Q: What does Stillinger-Weber (force field) give for HgZnSe2 in P63mc (remark: without LO-TO splitting)?
A: The highest phonon wavenumber at q = 0 (without LO–TO splitting) is 317 cm^-1.

Q: What does GGA-PBEsol give for orthorhombic InScAl₂O₆ in Imm2 (remark: without LO-TO splitting)?
A: The highest phonon wavenumber at q = 0 (without LO–TO splitting) is 736 cm^-1.

Q: What does PET-OMat-S (machine-learned potential) give for Fe2CoSi in P4/mmm (remark: without LO-TO splitting)?
A: The highest phonon wavenumber at q = 0 (without LO–TO splitting) is 349 cm^-1.

Task: estimate the PBE+D4 result for trigonal Cd₂SSe in P3m1 ((0001) plane strained biaxially by +2.25%, remaining dimensions unchanged) (remark: without LO-TO splitting).
Answer: highest phonon wavenumber at q = 0 (without LO–TO splitting) 246 cm^-1

Q: What does SevenNet-0 (machine-learned potential) give for orthorhombic VNbO₄ in Pbcn (remark: without LO-TO splitting)?
A: The highest phonon wavenumber at q = 0 (without LO–TO splitting) is 737 cm^-1.

Q: What does GGA-PBE give for hexagonal barium hydride chloride in P6₃/mmc (remark: without LO-TO splitting)?
A: The highest phonon wavenumber at q = 0 (without LO–TO splitting) is 894 cm^-1.

Q: What does MACE-MPA-0 (machine-learned potential) give for CoPd3B2 in Fmm2 (remark: without LO-TO splitting)?
A: The highest phonon wavenumber at q = 0 (without LO–TO splitting) is 391 cm^-1.

Task: estimate the GGA-PBEsol result for Cs4Au6S5 in P31m (+1.5% uniaxial strain along [0001]) (remark: without LO-TO splitting).
Answer: highest phonon wavenumber at q = 0 (without LO–TO splitting) 355 cm^-1

Q: What does r²SCAN+SOC give for a sheet of WMoTe4 (remark: without LO-TO splitting)?
A: The highest phonon wavenumber at q = 0 (without LO–TO splitting) is 283 cm^-1.

As measured, unstrained SrTiO3 (cubic perovskite, Pm-3m) has a highest zone-centre phonon of 544 cm⁻¹ (single crystal, 300 K, infrared ellipsometry).
Q: What does LDA give for tetragonal strontium titanate ((001) plane strained biaxially by -3%, remaining dimensions unchanged) (remark: without LO-TO splitting)?
A: The highest phonon wavenumber at q = 0 (without LO–TO splitting) is 920 cm^-1.

Q: What does AM05 give for tetragonal NbTa in P4/mmm (remark: without LO-TO splitting)?
A: The highest phonon wavenumber at q = 0 (without LO–TO splitting) is 193 cm^-1.

Task: estimate the GFN1-xTB (tight binding) result for CSi3 in R3m (remark: without LO-TO splitting).
Answer: highest phonon wavenumber at q = 0 (without LO–TO splitting) 636 cm^-1

Experiment gives InN (F-43m) a highest zone-centre phonon of 457 cm⁻¹ (film, Raman scattering).
Q: What does GGA-PBEsol give for rock-salt InN in Fm-3m (-1.6% uniaxial strain along [001]) (remark: without LO-TO splitting)?
A: The highest phonon wavenumber at q = 0 (without LO–TO splitting) is 341 cm^-1.

Experimentally, Ge (P63/mmc) has a highest zone-centre phonon of 299 cm⁻¹ (4-layer polytype, powder, Raman).
Task: estimate the r²SCAN result for lonsdaleite germanium (remark: without LO-TO splitting).
Answer: highest phonon wavenumber at q = 0 (without LO–TO splitting) 299 cm^-1

Q: What does MACE-MPA-0 (machine-learned potential) give for TiSn2HfO8 in P-1 (remark: without LO-TO splitting)?
A: The highest phonon wavenumber at q = 0 (without LO–TO splitting) is 746 cm^-1.

Task: estimate the WC result for trigonal CdZnSe₂ in P3m1 (under biaxial strain of +1% in the (0001) plane) (remark: without LO-TO splitting).
Answer: highest phonon wavenumber at q = 0 (without LO–TO splitting) 211 cm^-1